Computed values

Cs2TaOBr5 in I4mm
functional: GGA-PBEsol
calculated band gap: 1.87 eV

V4Cr in R-3m
functional: r2SCAN+rVV10
density of states within about 0.2 eV of the Fermi level: 1.302 states/eV per atom

InGa2Al3P6 in P-4m2, at 1.5 GPa
functional: GGA-PBEsol
volume: 20.7 Å³/atom

D022 Pt3V in #139, +1.5% uniaxial strain along [110]
functional: r2SCAN+D3(BJ)
net magnetic moment: 0.26 μB/atom
measured: unstrained Pt3V (I4/mmm): saturation moment per atom 0.025 μB (4.2 K, high-field magnetization to 150 kOe)